First-principles data

Compound, Symmetry, Case, Functional, Result, experiment
Nb7Pt, P4/mmm, -, SG4, lowest zone-centre optic mode frequency (negative when imaginary) 106.8 cm-1, -
ordered Zn0.5Cd0.25Hg0.25S, P-42m, -, PBEsol, hole eff. mass (directional harmonic avg.) 0.247 m₀; isotropic shear modulus μ (Hill approximation) 23.86 GPa; Hill Young's modulus EH 64.20 GPa; max. Γ phonon freq. (computed cell) 302.9 cm-1; excess enthalpy over a mechanical mixture of P-43m Cd3HgS4 and P-43m Zn3HgS4 5.108 meV per atom; ν_VRH 0.345, -
WTi2VC4, Pmm2, -, PBEsol, DOS within ~0.2 eV of EF 0.928 states/eV per atom, -
PbHg3Te4, P-43m, -, revTPSS, mean atomic volume 39 Å³ per atom, -
CrMo2Fe6Si3, Immm, -, vdW-DF-cx, DOS within ~0.4 eV of EF 0.920 states/eV per atom; spin polarisation in the vicinity of the Fermi level 68.00 %; maximum site-projected spin moment 1.463 μ_B, -
ordered Rb1.5K0.5S, P-4m2, -, PBEsol, theoretical smallest direct gap 2.064 eV, -
BaRuNiAs2, I-4m2, -, v2-sregTM, DOS within ~0.2 eV of EF 0.836 states/eV per atom, -
SrIr2Ge2, Fmmm, -, PET-OMAD-S (machine-learned potential), mean atomic volume 19 Å³ per atom, -
InGaS2Se, Cm, -, vdW-DF-C09, hole eff. mass (directional harmonic avg.) 0.906 m₀, -
BaSb2O6 (barium metaantimonate), P4/mmm, -, PET-OMAD-S (machine-learned potential), mean atomic volume 14 Å³ per atom, "BaSb2O6 (P-31m): volume = 15.59 Å³/atom (294 K, diffraction)"
ordered AlAs0.5Sb0.5, P-4m2, uniaxial [110] strain of -0.5%, MS2, mean atomic volume 26 Å³ per atom, -
ordered GaP0.875As0.125, F-43m, -, vdW-DF3-opt2, mean atomic volume 21 Å³ per atom, -